{"compound": "NbSeSBr₂", "space_group": "C2/m, monoclinic", "system": "isolated sheet, 1L", "method": "revPBE", "computed lowest direct band-gap energy E_dir [eV]": 1.318}
{"compound": "In₂AlN₃(010)", "space_group": "Imm2, orthorhombic", "system": "20.3 Å thick film", "method": "DFT-PBEsol", "computed lowest direct band-gap energy E_dir [eV]": 0.633}
{"compound": "Ta₂O₅", "space_group": "Cmmm, orthorhombic", "method": "DFT-r2SCAN", "computed lowest direct band-gap energy E_dir [eV]": 3.277, "expt.": "Ta2O5 (Amm2): band gap 4.0 eV (powder, diffuse reflectance)"}
{"compound": "Sr₂H₃I(112̄0)", "space_group": "P3̄m1, trigonal", "system": "6.4 Å thick film", "method": "DFT-r2SCAN", "computed lowest direct band-gap energy E_dir [eV]": 3.180}
{"compound": "hexagonal MoTe₂", "system": "isolated sheet, 3 ML", "method": "HSE06@PBE", "computed lowest direct band-gap energy E_dir [eV]": 1.572, "expt.": "bulk MoTe2 (P63/mmc): smallest direct gap 1.06 eV (spectroscopic ellipsometry)"}
{"compound": "CdSe", "system": "thin film exposing the (101̄0) face, with a thickness of about 8 Å", "method": "rVV10", "computed lowest direct band-gap energy E_dir [eV]": 1.156}
{"compound": "zinc-blende GaN", "space_group": "F-43m", "method": "HSE06@PBE", "computed lowest direct band-gap energy E_dir [eV]": 2.743, "expt.": "band gap 3.3 eV (cubic)"}
{"compound": "TiO2", "space_group": "P6222", "method": "HSEsol", "computed lowest direct band-gap energy E_dir [eV]": 5.097, "expt.": "TiO2 (anatase, I41/amd): smallest direct gap 3.5 eV"}
{"compound": "YSc2N3", "space_group": "Immm", "method": "HSEsol", "computed lowest direct band-gap energy E_dir [eV]": 1.451}
{"compound": "fluorite-type BaF₂(111)", "system": "14.5 Å thick film", "method": "WC", "remark": "doubtful", "computed lowest direct band-gap energy E_dir [eV]": 6.810, "expt.": "bulk BaF2 (fluorite, Fm-3m): smallest direct gap 11.0 eV (single crystal, Γ15-Γ1 interband transition, above exciton peak, reflection spectra)"}
{"compound": "ScSbSe2Te", "space_group": "R3m", "system": "sheet, 1 layer", "method": "DFT-HSE06", "computed lowest direct band-gap energy E_dir [eV]": 1.023}
{"compound": "wurtzite BN", "method": "HSE06@PBE", "computed lowest direct band-gap energy E_dir [eV]": 9.915, "expt.": "BN (hexagonal (layered), P63/mmc): smallest direct gap 6.42 eV (film, 300 K, photocurrent excitation spectroscopy)"}
{"compound": "InSbSTe₂", "space_group": "R3m, rhombohedral", "method": "PBEsol+D3", "remark": "doubtful: the gap is so narrow that the bands may be crossed or inverted", "computed lowest direct band-gap energy E_dir [eV]": 0.837}
{"compound": "Mg₂SnSiN₄(100)", "space_group": "I4̄, tetragonal", "system": "9.4 Å thick film", "method": "DFT-PBEsol", "remark": "doubtful: the gap is so narrow that the bands may be crossed or inverted", "computed lowest direct band-gap energy E_dir [eV]": 0.176}
{"compound": "Mg₆SiSnGe(100)", "space_group": "Imm2, orthorhombic", "system": "9.2 Å thick film", "method": "DFT-HSE06", "computed lowest direct band-gap energy E_dir [eV]": 0.876}
{"compound": "SnSi5C6", "space_group": "P31m", "system": "(10-10) surface, 4.8 Å film", "method": "DFT (LDA)", "remark": "doubtful: the gap is so narrow that the bands may be crossed or inverted", "computed lowest direct band-gap energy E_dir [eV]": 0.552}